DFT results

AgZn2InTe4 (#121); HSE06; theoretical bandgap energy: 1.52 eV
CsMgAlF6 (Imma); r²SCAN+rVV10; theoretical bandgap energy: 8.05 eV
triclinic BiTaO4; DD-RSH-CAM with spin-orbit coupling; theoretical bandgap energy: 4.47 eV [measured: band gap = 2.77 eV (powder, UV-visible diffuse reflectance)]
CsNa5Hg3 (#63); r2SCAN; theoretical bandgap energy: 0.00 eV